Computed values

According to SevenNet-0 (machine-learned potential), Mg$_{3}$SSe$_{2}$ (I$\bar{4}$m2, no. 119) has a bulk modulus K of 48 GPa. At the r2SCAN+SOC level, the La-Ag compound La$_{2}$Ag$_{17}$ (R$\bar{3}$m, no. 166) (remark: doubtful: it includes the strain energy of another functional's geometry) shows a heat of formation of -0.10 eV atom⁻¹. At the PBE+rVV10L level, ordered Sn$_{0.1}$Si$_{0.4}$Ge$_{0.5}$ (Cm, no. 8) (+0.8% uniaxial strain along [001]) (remark: doubtful: the gap is so narrow that the bands may be inverted) shows an average electron effective mass of 0.24 m_0. At the PET-MAD-S 1.6 (machine-learned potential) level, Ti$_{2}$VMoSi$_{8}$ (titanium vanadium molybdenum silicide) (C222, no. 21) (+4.5% shear strain between [100] and [001]) shows a strain energy of 11.23 meV atom⁻¹ and a shear component of the stress tensor of 6.257 GPa. At the DFT-PBEsol level, RbOs2O6 (Fd-3m) shows a V/N of 14.2 Å³/atom. Experiment gives it a volume of 14.34 Å³/atom (2 K, diffraction). According to DFT-PBEsol, OsFeSb3As (Pm) (+3% uniaxial strain along [010]) has an average DOS within approximately ±0.2 eV of the Fermi level of 0.456 states/eV per atom, a strain energy of 9.786 meV atom⁻¹ and a uniaxial stress σ (positive in tension) of 4.928 GPa. According to PET-OMat-S (machine-learned potential), monoclinic CuLi<sub>3</sub>B<sub>4</sub>C<sub>4</sub> (#10) (-1.5% uniaxial strain along [001]) has a V/N of 7.9 Å³/atom. According to SevenNet-0 (machine-learned potential), SnGeO$_{2}$Se$_{2}$ (Cmmm, no. 65) (remark: doubtful: it relaxed to a cell whose proportions differ from the given one's by over 8%) has a frequency of the lowest Γ-point optical mode (negative values denote imaginary frequencies) of -51.34 cm^-1. At the revTPSS level, In$_{2}$GaAlP$_{4}$ (indium gallium aluminum phosphide) (I$\bar{4}$, no. 82) (+2% biaxial strain in the (100) plane) shows a V/N of 23.4 Å³/atom. According to PBE+D3, tsumoite (bismuth monotelluride) has a heat of formation of -0.24 eV atom⁻¹. As measured, it has a formation enthalpy of -34 kJ/mol (298 K, EMF of concentration cells). At the RPBE level, the Pt-Ni-Cu-Al compound Pt$_{2}$NiCuAl$_{5}$ (P3m1, no. 156) (at 4.5 GPa) shows a V/N of 16.5 Å³/atom. At the DFT (LDA) level, MnCoS (manganese cobalt sulfide) (F$\bar{4}$3m, no. 216) (remark: without LO-TO splitting) shows a maximum zone-center phonon frequency (no LO-TO splitting) of 298 cm^-1.